Calculated properties

HfZrAl4 in F-43m by SCAN -> optical reflectivity at a wavelength of 589 nm 59.33 %, refractive index n (λ = 589 nm) 4.228, extinction coefficient k at 589 nm 3.774, refractive index n (λ = 193 nm) 1.260, extinction coefficient k at 193 nm 2.533
AuCsO in I4/mmm by DFT-PBEsol -> Voigt–Reuss–Hill shear modulus 9.88 GPa, VRH Young's modulus 26.33 GPa, c11 45.55 GPa, c12 19.22 GPa, c13 14.18 GPa
Ti2ZrPb3O9 in Pm by DFT-PBEsol -> mean atomic volume 13.2 Å^3/atom
copper aluminium disulphide in Fdd2 by DFT (r2SCAN) -> strong-absorption onset (α = 10 μm⁻¹) 3.422 eV, optical reflectivity at a wavelength of 589 nm 20.70 %, refractive index n (λ = 589 nm) 2.669, extinction coefficient k at 589 nm 0.000, refractive index n (λ = 193 nm) 2.738 [experiment: CuAlS2 (chalcopyrite, I-42d): refractive index = 2.4]
Al4InGaN2 in P-6m2 by PET-OMat-S (machine-learned potential) -> mean atomic volume 14.0 Å^3/atom
Cr2N in Pbcn by OFR2 -> mean atomic volume 9.4 Å^3/atom [experiment: Cr2N (P-31m): volume = 9.97 Å³/atom (diffraction)]
SnCuF6 in P-31c by DFT (r2SCAN) -> mean atomic volume 12.7 Å^3/atom [experiment: SnCuF6 (R-3): volume = 13.12 Å³/atom (diffraction)]
Cs2H2Te in C2/c by PET-OMat-S (machine-learned potential) -> Voigt–Reuss–Hill shear modulus 4.62 GPa, VRH Young's modulus 12.27 GPa, ν_VRH 0.329, longitudinal sound velocity vl (polycrystalline) 2.240 km s⁻¹, S-wave velocity of the polycrystalline material 1.132 km s⁻¹, ΘD (elastic) 114.0 K